DFT results

Q: What does PBEsol give for monoclinic Mg2ZnCd3Se2Te4 in C2?
A: The harmonic mean of the directional hole effective masses is 0.247 m_0, the G_Hill is 15.20 GPa, the Young's modulus (Voigt–Reuss–Hill average) is 40.88 GPa, the maximum phonon frequency at Γ (simulation cell) is 269.3 cm^-1, the mixing energy relative to MgZn2SeTe2 and MgCd2SeTe2 in the Imm2 structure is 1.245 meV/atom and the Poisson's ratio (Voigt–Reuss–Hill average) is 0.345.

Q: What does TASK give for RbAuO2 in C2/m?
A: The harmonic mean of the directional hole effective masses is 1.553 m_0 and the median ħω of optical transitions is 7.428 eV.

Q: What does MS-B86bl give for rhombohedral RbOsF6 in R-3m (remark: doubtful)?
A: The harmonic mean of the directional hole effective masses is 9.226 m_0.

Task: estimate the PBEsol+D3(BJ) result for monoclinic ordered Zn0.5Cd0.5Sb2 in Pc.
Answer: harmonic mean of the directional hole effective masses 0.317 m_0

Task: estimate the r2SCAN+rVV10 result for trigonal ordered Mg1.5Zn0.5SnO4 in P-3m1 (remark: doubtful).
Answer: harmonic mean of the directional hole effective masses 1.620 m_0

Task: estimate the PBEsol+U result for tetragonal KNa4CuO2Se in P4/mmm.
Answer: harmonic mean of the directional hole effective masses 0.960 m_0

Task: estimate the GAM result for monoclinic SrGa2O4 in P2_1 (remark: doubtful).
Answer: harmonic mean of the directional hole effective masses 3.158 m_0

Task: estimate the rVV10 result for In2Te5(I) in Cc (remark: doubtful).
Answer: harmonic mean of the directional hole effective masses 0.934 m_0

Q: What does r²SCAN give for monoclinic Rb2NaInI2Cl2 in P2/m (remark: doubtful)?
A: The harmonic mean of the directional hole effective masses is 1.650 m_0.

Task: estimate the r²SCAN result for orthorhombic Ca2PN3 in Cmc2_1.
Answer: harmonic mean of the directional hole effective masses 1.691 m_0

Task: estimate the HISS result for Mg2HgZnSeTe3 in Cm.
Answer: harmonic mean of the directional hole effective masses 0.307 m_0 and mixing energy relative to Mg3ZnSeTe3 and Hg3ZnSeTe3 in the Cm structure 18.86 meV/atom

Task: estimate the SCAN result for tetragonal ZnP2 in I4_122.
Answer: harmonic mean of the directional hole effective masses 0.269 m_0
Experimentally, ZnP2 (P21/c) has a hole mass of 4.27 m_e (along a, exciton reflectivity and transmission spectra).